1. monoclinic CH7N7O4 (space group Pc, monoclinic), -2% biaxial strain in the (001) plane: r2SCAN+D3(BJ) volume 8.8 Å³/atom; vs measured: unstrained CH7N7O4 (Pc): volume 9.59 Å³/atom (293 K, diffraction)
2. orthorhombic ZnSiSbP (space group I212121, orthorhombic), on the lattice of ZnSiSbAs: PBEsol mean distance to the nearest neighbour 2.441 Å, mean distance from the P site to its 4 nearest neighbours 2.412 Å
3. trigonal Zn5MgSe2Te4 (space group P3m1, trigonal): PET-OMat-S (machine-learned potential) volume 28.3 Å³/atom
4. monoclinic La3B2C2N2 (space group C2/m, monoclinic), -0.5% biaxial strain in the (100) plane: WC density of states within about 0.2 eV of the Fermi level 0.223 states/eV per atom
5. monoclinic cesium bismuth telluride (space group C2/m, monoclinic), +1% biaxial strain in the (100) plane: PET-OMAD-S (machine-learned potential) volume 36.6 Å³/atom; vs measured: unstrained CsBi4Te6 (C2/m): volume 36.49 Å³/atom (293 K, diffraction)
6. A7 P (space group R-3m): MS-B86bl density of states within about 0.2 eV of the Fermi level 0.163 states/eV per atom, mean Fermi velocity 6.263 10⁵ m/s
7. hexagonal Co3Ru (space group P-6m2, hexagonal): OFR2 net moment 1.06 μB/atom
8. monoclinic CrRbI3 (space group C2/m, monoclinic), spins alternating (001) planes: PBEsol volume 36.1 Å³/atom; vs measured: CrRbI3 (C2): volume 37.65 Å³/atom (diffraction)
9. rhombohedral La2MgSiSe6 (space group R-3, rhombohedral): SevenNet-0 (machine-learned potential) lowest optical phonon at the zone centre (negative if imaginary) 60.00 cm⁻¹
10. W2S2SeTe, sheet: GW (G0W0@r2SCAN) computed smallest direct gap 2.323 eV
11. Ti3Co3IrAl (space group C2221): PET-OMat-S (machine-learned potential) bulk modulus 164 GPa
12. cubic AlNiCoNb (space group F-43m, cubic): PBEsol lattice constant a 5.901 Å, density 7.678 g/cm³, mean distance to the nearest neighbour 2.555 Å
13. cubic CrPbF6 (space group Fm-3m, cubic): r2SCAN density 3.996 g/cm³, mean distance to the nearest neighbour 1.903 Å, lattice constant a 8.529 Å, mean distance from the Pb site to its 6 nearest neighbours 2.437 Å
14. trigonal ordered CsLaTe0.5Se1.5 (space group P3m1, trigonal), +1% biaxial strain in the (11-20) plane: GW (G0W0@HSE06) computed band gap 2.83 eV
15. Ta2Co2AlAs (space group Pmm2): HSE06 volume 15.0 Å³/atom
16. trigonal GaIn5N3As3 (space group P3m1, trigonal), at 10 GPa: MACE-MPA-0 (machine-learned potential) volume 16.1 Å³/atom
17. BaCaBiBr (space group R-3m), on the lattice of BaCaSbBr: LAK mean electron mass 0.66 m_e
18. trigonal GaTiMoC (space group P-3m1, trigonal): LDA (remark: doubtful: it includes the strain energy of another functional's geometry) energy of formation -0.53 eV/atom
19. rhombohedral CoLu (space group R-3m, rhombohedral): LDA (remark: doubtful: it includes the strain energy of another functional's geometry) energy relative to the Cmcm structure 491.7 meV/atom
20. Ti3Se4 (space group C2/m), +1.5% uniaxial strain along [001]: PBEsol volume 18.8 Å³/atom
21. wurtzite zinc selenide (space group P63mc, hexagonal), -2.25% uniaxial strain along [1-100]: Stillinger-Weber (force field) volume 22.6 Å³/atom; vs measured: unstrained ZnSe (P63mc): volume 22.39 Å³/atom (diffraction)
22. tetragonal AuZrSc4 (space group P4/mmm, tetragonal): r2SCAN+SOC density of states within about 0.2 eV of the Fermi level 1.361 states/eV per atom
23. Rb2K2AuBr2Cl (space group P2/m): HSE06 (remark: doubtful) hole mass (harmonic mean over directions) 1.884 m_e
24. rhombohedral NiCaF6 (space group R-3, rhombohedral), +1.2% biaxial strain in the (11-20) plane: PBEsol median energy of the optical transitions 4.849 eV, energy relative to the unstrained cell 0.199 meV/atom, mean in-plane stress, positive in tension 0.673 GPa